Simulation summary

Q: What does HSE06 give for Sc3BiSb2 (Immm)?
A: The calculated band gap is 0.0 eV.

Task: estimate the HSE06 result for C4H12AgNS5 (Cc).
Answer: calculated band gap 2.8 eV

Task: estimate the r²SCAN+U result for PuP4O12 (C2/m).
Answer: calculated band gap 2.0 eV

Q: What does HSE06 give for LiScHfS4 (Imma)?
A: The calculated band gap is 2.1 eV.

Q: What does HSE06 give for LiGa2NbO6 (C2/c)?
A: The calculated band gap is 4.9 eV.

Q: What does HSE06 give for orthorhombic LiMgN?
A: The calculated band gap is 3.5 eV.
When LiMgN (alloy, Fm-3m) is measured, the band gap is 3.2 eV (photoacoustic spectroscopy).

Task: estimate the HSE06 result for Tl2SrUSe4 (P2/m).
Answer: calculated band gap 1.5 eV

Q: What does r²SCAN give for Li2BaTiS4 (I-42m)?
A: The calculated band gap is 2.4 eV.

Task: estimate the HSE06 result for K8Cr4UO18(NO3)2 (P-1).
Answer: calculated band gap 4.2 eV

Q: What does HSE06 give for PtAu2Zn (P4/mmm)?
A: The calculated band gap is 0.0 eV.

Task: estimate the HSE06 result for Li2MnO2F (P-1).
Answer: calculated band gap 3.5 eV

Task: estimate the HSE06 result for Ce3Re2N6 (I4/mmm).
Answer: calculated band gap 0.0 eV

Task: estimate the HSE06 result for Cs4PoO4 (P-1).
Answer: calculated band gap 3.2 eV

Q: What does r²SCAN give for Y6Pt2Al (Immm)?
A: The calculated band gap is 0.0 eV.

Q: What does r²SCAN give for La2Pd2In (Cmmm)?
A: The calculated band gap is 0.0 eV.

Q: What does HSE06 give for LaPt2SnSb (P4/nmm)?
A: The calculated band gap is 0.0 eV.

Task: estimate the HSE06 result for Cs2CeSm2S6 (C2/m) (remark: 4f levels left out).
Answer: calculated band gap 2.5 eV

Q: What does r²SCAN+U give for CuCr2PuO8 (Cmmm)?
A: The calculated band gap is 0.0 eV.

Task: estimate the HSE06 result for NaLiZn2F8 (C2/m).
Answer: calculated band gap 2.2 eV

Task: estimate the HSE06 result for Ag3InGa8Se14 (Cm).
Answer: calculated band gap 2.5 eV

Q: What does HSE06 give for Tl3MnV2F9 (P-3m1)?
A: The calculated band gap is 2.3 eV.

Q: What does r²SCAN+rVV10 give for MnAs2Se4 (C2/m)?
A: The calculated band gap is 0.7 eV.

Q: What does HSE06 give for ungemachite (K3Na8Fe(NO3)2(SO4)6·6H2O)?
A: The calculated band gap is 3.8 eV.

Q: What does r²SCAN+U give for TlNiAlF6 (P312)?
A: The calculated band gap is 4.8 eV.

Task: estimate the GW (G0W0@r²SCAN) result for Ba8Bi4O17 (P1).
Answer: calculated band gap 2.0 eV

Q: What does HSE06 give for HfTcRhSn (F-43m)?
A: The calculated band gap is 0.3 eV.

Task: estimate the r²SCAN result for Sr5Rh2Ag2 (Cmce).
Answer: calculated band gap 0.0 eV

Task: estimate the r²SCAN+U result for RbK2UCl6 (R3).
Answer: calculated band gap 2.5 eV

Task: estimate the r²SCAN result for FeNi (P-6m2).
Answer: calculated band gap 0.0 eV

Q: What does HSE06 give for CsV2WO8 (P-3m1)?
A: The calculated band gap is 0.0 eV.

Q: What does r²SCAN+rVV10 give for Sn3Bi (P4/mmm)?
A: The calculated band gap is 0.0 eV.

Task: estimate the HSE06 result for Rh2IrAu (P4/mmm).
Answer: calculated band gap 0.0 eV